Computed values

[optB86b-vdW] zinc-blende BP (F-43m): bulk modulus = 163 GPa; vs measured: bulk modulus 172 GPa
[LC-ωPBE] marcasite-type RuP2, at the r2SCAN geometry: calculated direct band gap = 6.31 eV
[HSEsol] Cu3Au-type ScPt3: average volume per atom = 15.3 Å^3/atom; vs measured: volume 15.45 Å³/atom (diffraction)
[PBEsol] Be4Si2O7(OH)2 (No. 36): elastic stiffness coefficient c33 = 219 GPa, elastic stiffness coefficient c44 = 87.4 GPa, elastic stiffness coefficient c66 = 60.4 GPa
[HSE06+D3] Heusler Pd2HfAl (Fm-3m): E_f = -0.95 eV atom⁻¹
[r2SCAN0] perovskite RbMnF3 (Pm-3m): lattice parameter a = 4.213 Å; vs measured: a = 4.25 Å (cubic, X-ray diffraction)
[HSE06+D3] EuPd2Si2 (No. 139) (remark: in its own antiferromagnetic order): magnetic moment = 0.00 μB/atom
[r2SCAN] 1T-CrTe2 (P-3m1): magnetic moment = 0.86 μB/atom; vs measured: saturation moment per atom 0.5667 μB
[LDA] L12 CrPt3 (Pm-3m): lattice parameter a = 3.833 Å; vs measured: a = 3.873 Å (diffraction)
[HSEsol] alpha-P4S3: lattice parameter a = 10.397 Å, length of lattice vector b = 9.548 Å, unit-cell parameter c = 14.433 Å; vs measured: a = 10.456, b = 9.548, c = 13.625 Å (diffraction, on the paper's own axes)
[HSE06+D3] 1T-VSe2 (No. 164): isotropic shear modulus = 34.6 GPa, aggregate Young's modulus = 84.9 GPa, Poisson's ratio of a randomly oriented polycrystal = 0.227
[optB86b-vdW] inverse spinel NiFe2O4 (No. 74): magnetic moment = 0.28 μB/atom; vs measured: NiFe2O4 (inverse spinel, Fd-3m): saturation moment per atom 0.329 μB (0 K)
[vdW-DF3-opt2] AlB2-type MnB2: E_f = -0.31 eV atom⁻¹; vs measured: formation enthalpy -94.14 kJ/mol (298 K)
[r2SCAN+U, with Nd³⁺ and U = 5 eV] NdN (No. 225), at the r2SCAN geometry: calculated bandgap energy = 0.00 eV
[r2SCAN] Bi2Mo2O9 (P21/c) (remark: of the electrons alone, at long wavelengths): refractive index (RI) = 2.23, birefringence magnitude = 0.0465
[SCAN] Mn3B4 (No. 71): magnetic moment = 1.00 μB/atom